First-principles data

| compound | symmetry | case | theory | remark | result | lab value |
|---|---|---|---|---|---|---|
| calcium copper silicide CaCu2Si | No. 14 | - | r2SCAN, quasi-harmonic to first order | - | αV/3 at 300 K (r2SCAN) 15.2 ppm/K; average linear thermal expansion coefficient from 300 to 1000 K calculated with r2SCAN 16.0 ppm/K; Grüneisen γ (300 K, r²SCAN) 1.64; thermal pressure coefficient αK_T at 300 K calculated with r²SCAN 3.82 MPa/K | - |
| bismuth scandium indium sulfide BiScIn2S6 | No. 11 | NSP calculation | r2SCAN+rVV10 | - | E_form -1.02 eV atom⁻¹ | - |
| K2CrO3 | C2/c | - | r2SCAN+U | - | volume per atom 15.3 Å^3/atom | - |
| zinc beryllium sulfide ZnBe2S3 | No. 43 | - | HSE06 hybrid DFT | - | valence band complexity factor Nv*K* from HSE06 1.6; HSE06 hole effective mass along the lightest direction 0.55 m0; largest principal hole effective mass (HSE06) 1.59 m0; HSE06 minimum direct VB1–VB2 splitting near the VBM 0.00 eV; assured hole Fermi surface complexity factor (HSE06) 1.6; assured hole density-of-states effective mass (HSE06) 1.12 m0 | - |
| InSiSe3 | No. 162 | - | r2SCAN+rVV10 | - | volume per atom 25.0 Å^3/atom | - |
| CaGe4O9 | No. 150 | - | r2SCAN meta-GGA | - | volume per atom 12.2 Å^3/atom | - |
| samarium nickel platinum oxide Sm2NiPtO6 | No. 14 | - | r2SCAN+U | - | E_form -2.47 eV atom⁻¹ | - |
| AgCuTiTe3 | C2/m | - | r2SCAN+rVV10 | - | E_form -0.43 eV atom⁻¹ | - |
| Ti3Ni13 intermetallic | No. 123 | - | DFT (PBEsol) | - | volume per atom 11.0 Å^3/atom | - |
| R-niobium pentoxide | - | - | r2SCAN meta-GGA | - | crystal density 4.50 g/cm³; E_hull (compound itself excluded from the hull) 8 meV atom⁻¹; cohesive energy per atom 6.75 eV atom⁻¹ | Nb2O5 (monoclinic): density 4.6 g/cm³; Nb2O5 (phase not stated): cohesive energy 6.85 eV per atom (atomization enthalpy at 298 K, from measured heats, thermochemical cycle) |
| barium lanthanum oxide Ba4LaO5 | No. 79 | - | Meep, on r2SCAN | - | wire-grid PER at 365 nm 0.4 dB; TM transmittance of the wire-grid polarizer at 365 nm 95 % | - |
| Mg5Te4S | I-4 | temperature: 600, bands: hse06, doping: 20 | Boltzmann transport at a constant relaxation time (r2SCAN's bands fitted to HSE06's, with spin-orbit coupling) | - | constant-relaxation-time thermoelectric power for 10²⁰ electrons/cm³ at 600 K -126 μV/K; conductivity effective mass at an electron concentration of 10²⁰ cm⁻³ and 600 K 0.29 m0; Fermi surface complexity factor at 600 K for an electron concentration of 10²⁰ cm⁻³ 2.4; peak thermoelectric power factor (PF) for electrons at 600 K with a constant relaxation time of 10 fs 19.7 μW/(cm K²); doping-optimised n-type power factor along the most favourable axis at 600 K for a 10 fs scattering time 20.0 μW/(cm K²); n-type PF_best/PF_worst at 600 K and the optimal doping for the best axis 1.0 | - |
| double perovskite NaLa2TaO6 | - | - | a fit to the RPA's screening (on r2SCAN's bands) | - | screening parameter 1.41 Å⁻¹ | - |
| magnesium scandium aluminum oxide MgScAlO4 | No. 160 | - | HSE06 hybrid DFT | without LO-TO splitting | ω_max(Γ) 739 1/cm | MgScAlO4 (alloy, R-3m): highest zone-centre phonon 840 cm⁻¹ (polarised Raman scattering) |
| AgIn2SbTe2 | I-4m2 | - | r2SCAN+rVV10 | - | magnetic moment 0.00 μB/atom | - |
| lithium titanium vanadium oxide Li4Ti5V3O16 | No. 10 | - | r2SCAN+U | - | rigidity modulus 72 GPa; Young's modulus E 183 GPa | - |
| HfTi2N3 | Immm | - | r2SCAN, from the optical spectrum | - | Drude plasma frequency 6.98 eV | - |
| brownmillerite Sr2ScGaO5 | - | - | r2SCAN meta-GGA | - | maximum over directions of the r2SCAN lattice thermal conductivity (LTC) at 300 K 3.14 W/mK | - |
| zirconium molybdenum nitride ZrMoN2 | No. 62 | - | r2SCAN+rVV10 | - | magnetic moment 0.00 μB/atom | - |
| potassium sodium telluride KNaTe | No. 62 | - | AMSET without the carriers' screening of phonons (r2SCAN's bands fitted to HSE06's, with spin-orbit coupling) | - | μe (AMSET, 600 K) 23 cm² V⁻¹ s⁻¹; n-type PF_max at 600 K calculated with AMSET 1.7 μW/(cm K²); n-type Seebeck coefficient S (10¹⁹ cm⁻³, 600 K, AMSET) -209 μV/K; zT_max (n-type, 600 K, assumed κ_lat) 0.09; electron mobility μe at 600 K along the second-highest-mobility axis (AMSET) 23 cm² V⁻¹ s⁻¹; electron POP scattering rate at 600 K (undoped crystal) 304.6 per ps | - |
| lanthanum bismuth oxide La3BiO7 | No. 63 | - | r2SCAN meta-GGA | - | bulk modulus 135 GPa | - |
| BeCdSi2P4 | No. 82 | - | Boltzmann equation in r2SCAN | - | relative coherence contribution to the lattice thermal conductivity at 300 K (BTE, r2SCAN) 0.34 %; lattice thermal conductivity anisotropy ratio κ_max/κ_min at 300 K (BTE, r2SCAN) 1.05; minimum over directions of the lattice thermal conductivity κl at 300 K from r2SCAN Boltzmann transport 19.56 W/mK; mean relative phonon linewidth at 300 K (BTE, r2SCAN) 0.43 %; direction-averaged lattice contribution to the thermal conductivity at 300 K from Boltzmann transport theory at the r2SCAN level 20.23 W/mK | - |
| iron sulfide Fe3S | No. 82 | - | G₀W₀@PBEsol | - | τe at 2 eV (G₀W₀, PBEsol starting point) 2.2 fs; hot-electron inelastic scattering length at 2 eV by G0W0 starting from PBEsol 0.3 nm; hot-electron inelastic scattering length at 5 eV by G0W0 starting from PBEsol 0.4 nm; PBEsol+G0W0 quasiparticle lifetime of holes 2 eV below the Fermi level 2.7 fs; hole IMFP at 2 eV from PBEsol-based G0W0 0.2 nm; ratio of majority-spin to minority-spin electron inelastic mean free paths at 2 eV (G0W0 on PBEsol) 12.5 | - |
| lutetium zinc arsenide LuZn3As3 | No. 194 | gap: HSE06, wavelength: 589, thickness: 500 | r2SCAN meta-GGA | - | calculated Kane energy parameter of the lowest vertical band-to-band transition 0.29 eV | - |
| chromium boride Cr3B4 | No. 71 | - | time-dependent r2SCAN | - | main EELS peak energy (TDDFT) 25.2 eV | - |
| copper magnesium indium sulfide Cu2MgIn2S5 | No. 20 | temperature: 300 | r2SCAN meta-GGA | - | lattice contribution to the thermal conductivity at 300 K, maximized over direction (Boltzmann equation, r2SCAN functional) 6.30 W/mK; isotropic average of the lattice thermal conductivity tensor at 300 K without isotopic disorder (phonon Boltzmann equation, r2SCAN meta-GGA) 5.88 W/mK; Γ_4ph/Γ_total of heat-carrying phonons at 300 K (r2SCAN, BTE) 15.2 %; Λ50 at 300 K (phonon BTE, r2SCAN) 172.9 nm; lattice thermal conductivity along the a axis at 300 K from the Boltzmann transport equation with r2SCAN 5.27 W/mK; lattice thermal cond. κ_latt ∥ b (T = 300 K, r2SCAN, Boltzmann eq.) 5.99 W/mK | - |
| pyrochlore samarium zirconate | - | - | r2SCANh | 4f levels left out | calculated direct gap Eg^dir 4.72 eV | - |
| fergusonite holmium tantalate | No. 15 | - | r2SCAN meta-GGA | - | volume per atom 12.1 Å^3/atom | - |
| MnP-type nickel monosilicide | No. 62 | - | G₀W₀@r2SCAN | - | G0W0 electron lifetime at 2 eV 9.7 fs; inelastic mean free path (IMFP) of 2 eV electrons from G₀W₀ 7.2 nm; inelastic mean free path (IMFP) of 5 eV electrons from G₀W₀ 2.2 nm; G0W0 quasiparticle lifetime of holes 2 eV below the Fermi level 11.7 fs; G0W0 hole inelastic mean free path at 2 eV 1.8 nm | - |
| bismuth magnesium oxide BiMgO3 | No. 14 | - | r2SCAN meta-GGA | - | magnetic moment 0.00 μB/atom | - |
| Sr3Hf2O7 | Ccce | (010) surface | r2SCAN meta-GGA | - | VBM depth below vacuum 4.36 eV | - |
| scandium titanium nitride ScTi3N4 | No. 65 | - | r2SCAN meta-GGA | - | E_form -2.00 eV atom⁻¹ | - |